* Ca2Al3 in Fdd2: r2SCAN density of states N(E) averaged over approximately E$_{F}$ ± 0.2 eV 0.458 states/eV per atom
* 2H-CuAlO2 in P63/mmc, +1.6% biaxial strain in the (10-10) plane: MACE-MPA-0 (machine-learned potential) average volume per atom 10.6 Å³/atom [experiment: unstrained CuAlO2 (P63/mmc): volume 9.99 Å³/atom (diffraction)]
* AlBN$_{2}$ in P$\bar{4}$m2, tetragonal: LDA average volume per atom 7.9 Å³/atom
* In$_{5}$AlP$_{4}$Bi$_{2}$ in P3m1, trigonal: r2SCAN (remark: without LO-TO splitting) top zone-centre optical mode 414 cm^-1
* In4AuSb5 in Imm2, on the lattice of In4GaSb5: HSE06 density of states N(E) averaged over approximately E$_{F}$ ± 0.2 eV 0.441 states/eV per atom
* Na2AlH5 in P4/mmm: LDA formation energy -0.29 eV atom⁻¹
* Cd$_{2}$ZnS$_{2}$Te in P3m1, trigonal: PET-OMAD-S (machine-learned potential) softest optical mode frequency at q = 0 (negative if unstable) 33.08 cm^-1
* Ba$_{2}$LaTaO$_{6}$ in R$\bar{3}$, rhombohedral, biaxial ε$_{∥}$ = -1%, (0001) plane: r2SCAN (remark: without LO-TO splitting) top zone-centre optical mode 796 cm^-1
* Ti$_{7}$TaC$_{4}$ in R3m, rhombohedral: HSE06 (remark: without LO-TO splitting) top zone-centre optical mode 761 cm^-1
* MgAlInSe4 in Imma: AK13 effective mass of electrons 0.45 m_0
* In$_{2}$SnF$_{4}$ in I4/mmm, tetragonal, fixed In$_{2}$PbF$_{4}$ cell: HSE06 (remark: doubtful: a control may not isolate what it is meant to, or may not be quite as described) calculated E$_{g}$ 1.84 eV
* Cs2TlCl3 in Immm: r2SCAN average volume per atom 39.5 Å³/atom
* MoV$_{2}$S$_{6}$ in R$\bar{3}$, rhombohedral: vdW-DF formation energy -0.98 eV atom⁻¹
* Cd$_{2}$La$_{3}$In in P4/mmm, tetragonal: SevenNet-0 (machine-learned potential) (remark: without LO-TO splitting) top zone-centre optical mode 84 cm^-1
* stannite Ag$_{2}$CdSnSe$_{4}$: evGW0@r2SCAN calculated E$_{g}$ 0.56 eV
* MgP4 in P21/c, at 5 GPa: PET-MAD-S 1.6 (machine-learned potential) average volume per atom 18.6 Å³/atom [experiment: MgP4 (P21/c) at ambient pressure: volume 19.46 Å³/atom (diffraction)]
* Ba2HfS4 in I4/mmm, -2.25% biaxial strain in the (001) plane, other dimensions held: HLE16 (remark: doubtful) average high-frequency dielectric constant 5.927, direction-averaged n(0) 2.434
* MgMn$_{2}$NAs in Cmcm, orthorhombic: PBEsol density of states N(E) averaged over approximately E$_{F}$ ± 0.2 eV 0.886 states/eV per atom
* Sn3Te4 in R-3m: LDA density of states N(E) averaged over approximately E$_{F}$ ± 0.2 eV 0.570 states/eV per atom
* Na$_{3}$InP$_{2}$ in Ibam, orthorhombic, (001) plane strained biaxially by -3%, remaining dimensions unchanged: r2SCAN mean nearest-neighbour distance 2.696 angstrom, shortest Na–neighbor distance in the first coordination shell 2.765 angstrom, longest Na–neighbour distance in the first coordination sphere 3.487 angstrom
* PbZn$_{3}$TeSe$_{3}$ in Pm, monoclinic: PBEsol reciprocal of the direction-averaged inverse hole effective mass 0.797 m_0, polycrystalline shear modulus in the Voigt-Reuss-Hill approximation 12.49 GPa, Hill-averaged Young's modulus 34.06 GPa, Voigt-Reuss-Hill Poisson ratio ν$_{VRH}$ 0.364, isotropic aggregate V$_{P}$ 3.098 km s⁻¹
* Ca$_{3}$La$_{3}$Rh$_{3}$Pd$_{2}$Pt in C2, monoclinic: r2SCAN mean Pt–neighbor distance (9 nearest neighbors) 2.981 angstrom, mean Pd–neighbor distance (9 nearest neighbors) 2.997 angstrom
* Mo2SSe2Te in P3m1, on the lattice of Sn2SSe2Te: rVV10 density of states N(E) averaged over approximately E$_{F}$ ± 0.2 eV 0.624 states/eV per atom, spin polarisation in the vicinity of the Fermi level 89.64 %, highest spin moment of any atom 1.801 μ_B
* PdCuNiSn$_{2}$ in P3m1, trigonal: HSE06 softest optical mode frequency at q = 0 (negative if unstable) 87.69 cm^-1
* dimanganese nitride (Mn$_{2}$N) in P6$_{3}$/mmc, hexagonal, pressure: 4 GPa: HISS softest optical mode frequency at q = 0 (negative if unstable) 147.4 cm^-1
* BaAs2Sb in C2/m: PBEsol polycrystalline shear modulus in the Voigt-Reuss-Hill approximation 17.18 GPa, Hill-averaged Young's modulus 44.31 GPa, Voigt-Reuss-Hill Poisson ratio ν$_{VRH}$ 0.289, isotropic aggregate V$_{P}$ 3.163 km s⁻¹, aggregate shear-wave velocity V$_{S}$ 1.721 km s⁻¹, Debye temperature Θ$_{D}$ from the average sound velocity 185.5 K
* KBaBiWO$_{6}$ in F$\bar{4}$3m, cubic: HSE06 average volume per atom 15.3 Å³/atom
* CsNaLi2Te2 in P4mm: PET-OMat-S (machine-learned potential) average volume per atom 33.2 Å³/atom
* CdBr3 in C2: DD-PBE0 calculated E$_{g}$ 4.39 eV
* Rb2KTcO4 in I-4: LDA effective mass of electrons 1.51 m_0
* Ga2Al2B2Sb3P3 in C2: M06 calculated E$_{g}$ 1.72 eV
* In$_{6}$N$_{5}$P in P31m, trigonal: PET-MAD-S 1.6+D3(BJ) (machine-learned potential) single-crystal elastic constant C44 41.31 GPa, Voigt-Reuss-Hill Poisson ratio ν$_{VRH}$ 0.328, empirically estimated Vickers hardness 7.296 GPa, isotropic aggregate V$_{P}$ 5.380 km s⁻¹, aggregate shear-wave velocity V$_{S}$ 2.721 km s⁻¹, Debye temperature Θ$_{D}$ from the average sound velocity 355.0 K